SrAlSn3 [I4mm] was studied in PET-OMAD-S (machine-learned potential), where its ν_VRH equals 0.384, its polycrystalline P-wave velocity equals 3.280 km s⁻¹, its vt (polycrystal) equals 1.422 km s⁻¹ and its ΘD (elastic) equals 157.6 K.
Within r2SCAN meta-GGA, MgMo2O4 [Fd-3m] (3 GPa) is found to have a computed band gap of 0.00 eV.
CaAgYZn [P4mm] was studied in SOGGA, where its enthalpy of formation equals -0.27 eV per atom.
YTeBr [Pmmn] (under biaxial strain of +1% in the (001) plane) was studied in rVV10 (remark: without LO-TO splitting), where its highest-frequency Γ mode without LO–TO splitting equals 187 cm^-1.
Within r2SCAN meta-GGA, CaMgGa3 [I-4m2] is found to have a density ρ of 4.408 g cm⁻³, an average nearest-neighbor distance of 2.702 Å, a unit cell dimension a of 4.255 Å, a c-axis length of 11.38 Å and a mean Mg-site bond distance (CN = 4) of 2.672 Å.
Within CHGNet 0.3.0+D3(BJ) (machine-learned potential), Rb3CrO3F3 [R3] (fixed Rb3MoO3F3 cell) is found to have a lowest zone-centre optic mode frequency (negative when imaginary) of 54.71 cm^-1.
Within TPSS, Ba3La [P4/mmm] is found to have a ⟨vF⟩ of 2.566 10⁵ m/s.
NaLaYAg [P4mm] was studied in optPBE-vdW, where its N(E) within ~0.2 eV of EF equals 1.020 states/eV per atom.
Within GGA-PBEsol, ordered Sn0.5Ge1.5C [Cm] (2 GPa) is found to have a N(E) within ~0.2 eV of EF of 0.334 states/eV per atom.
Within DD-r2SCANH, Sc2AlF9 [P-3m1] (-2.4% biaxial strain in the (0001) plane, other dimensions held) is found to have a computed band gap of 13.62 eV.
Within optB86b-vdW, La2Y2TeSe3At4 [Cm] (remark: doubtful: it includes the strain energy of another functional's geometry) is found to have a La4TeSe3At4–Y4TeSe3At4 mixing energy (Cm endmembers as reference) of 9.942 meV per atom.
AgTaF6 [R-3m] was studied in r2SCAN meta-GGA, where its lowest zone-centre optic mode frequency (negative when imaginary) equals -54.81 cm^-1, its ε∞ (isotropic average) equals 2.522, its directionally averaged long-wavelength refractive index equals 1.588 and its signed birefringence (nε − nω) equals 0.015.
Within GGA-PBEsol, ε-elemental iron (remark: doubtful: two programs disagree under PBEsol) is found to have a G_Hill of 209.7 GPa, a modulus of elasticity (Hill average) of 518.5 GPa, a single-crystal elastic constant C11 of 610.8 GPa, a single-crystal elastic constant C33 of 680.8 GPa, a ν_VRH of 0.236 and a polycrystalline P-wave velocity of 8.006 km s⁻¹. As measured, Fe (Im-3m) has a shear modulus of 81.6 GPa (293 K, soft), a Poisson's ratio of 0.29 (polycrystal, 295 K) and a longitudinal speed of sound of 6 km/s. As measured, Fe (bcc, Im-3m) has a Young's modulus of 200 GPa (298 K).
Within r2SCAN meta-GGA, WRu3 [P63/mmc] is found to have an intrinsic resistivity at 300 K of 28.4 μΩ cm.
Ti2MoSb [P4/mmm] was studied in r2SCAN meta-GGA, where its N(E) within ~0.2 eV of EF equals 0.731 states/eV per atom, its ⟨vF⟩ equals 3.465 10⁵ m/s, its orientationally averaged unscreened plasma frequency equals 4.219 eV, its intraband plasma energy for polarisation parallel to the basal plane equals 3.854 eV, its intraband plasma energy for polarisation parallel to the c axis equals 4.868 eV and its orientationally averaged ρλ figure of merit equals 12.50 10⁻¹⁶ Ω m².
InBPSb [R3m] (uniaxial strain ε = -1.5% along [0001]) was studied in GGA-PBEsol, where its volume per atom equals 21.3 Å^3/atom.
CaZrSb2 [R3m] was studied in MACE-MPA-0 (machine-learned potential), where its lowest zone-centre optic mode frequency (negative when imaginary) equals 98.49 cm^-1.
Within r2SCAN+D3(BJ)-ATM, hexagonal gallium monophosphide (under biaxial strain of -0.75% in the (10-10) plane) is found to have a static dielectric constant κ of 10.9. In experiments on unstrained GaP (zincblende, F-43m), the static permittivity is 11.1 (300 K).
elemental manganese [R-3m] (under biaxial strain of +1% in the (0001) plane) was studied in DFT-LDA, where its volume per atom equals 10.2 Å^3/atom. As measured, unstrained Mn (I-43m) has a volume of 12.21 Å³/atom (298 K, diffraction).
LaZrNi4Ga2 [P-6m2] was studied in r2SCAN+rVV10, where its enthalpy of formation equals -0.51 eV per atom.
AgCuHfSe3 [Cmcm] was studied in GGA-PBEsol (remark: without LO-TO splitting), where its highest-frequency Γ mode without LO–TO splitting equals 209 cm^-1.
KLu2F7 [Cmmm] was studied in SevenNet-0 (machine-learned potential), where its bulk modulus K equals 66 GPa.
K3TlF4 [Pm-3m] was studied in GGA-PBEsol, where its bulk modulus K equals 35 GPa.
gallium orthotantalate [Cmmm] (uniaxial strain ε = +1% along [100]) was studied in HSE06 hybrid DFT, where its computed band gap equals 3.52 eV. Experimentally, unstrained GaTaO4 (P2/c) has a band gap of 4.61 eV (powder, diffuse reflectance).
Within HSE06 hybrid DFT, GaB3Sb2As2 [Cm] (+2% uniaxial strain along [010], other dimensions held) is found to have a computed band gap of 0.54 eV.
spinel nickel orthogermanate ((001) plane strained biaxially by +2%, remaining dimensions unchanged) was studied in r2SCAN meta-GGA, where its lowest zone-centre optic mode frequency (negative when imaginary) equals 152.6 cm^-1.
Au3Zn2Al [Cmmm] was studied in PBEsol+D3(BJ), where its N(E) within ~0.2 eV of EF equals 0.221 states/eV per atom.
TiVC [R-3m] was studied in HSE06 hybrid DFT, where its enthalpy of formation equals -0.64 eV per atom.
K2LiI2Br [Immm] was studied in PBEsol+D3(BJ), where its effective mass of electrons equals 0.33 m₀.
Pt5Ge [P-1] was studied in GGA-PBEsol, where its volume per atom equals 15.1 Å^3/atom.
Within GGA-PBEsol, corundum-type vanadium trioxide [R-3c] (under biaxial strain of -2.4% in the (10-10) plane) (remark: doubtful; without LO-TO splitting) is found to have a highest-frequency Γ mode without LO–TO splitting of 662 cm^-1.
Within EAM (force field), CoPdNi4 [P3m1] (-1.2% uniaxial strain along [11-20]) is found to have a volume per atom of 11.7 Å^3/atom.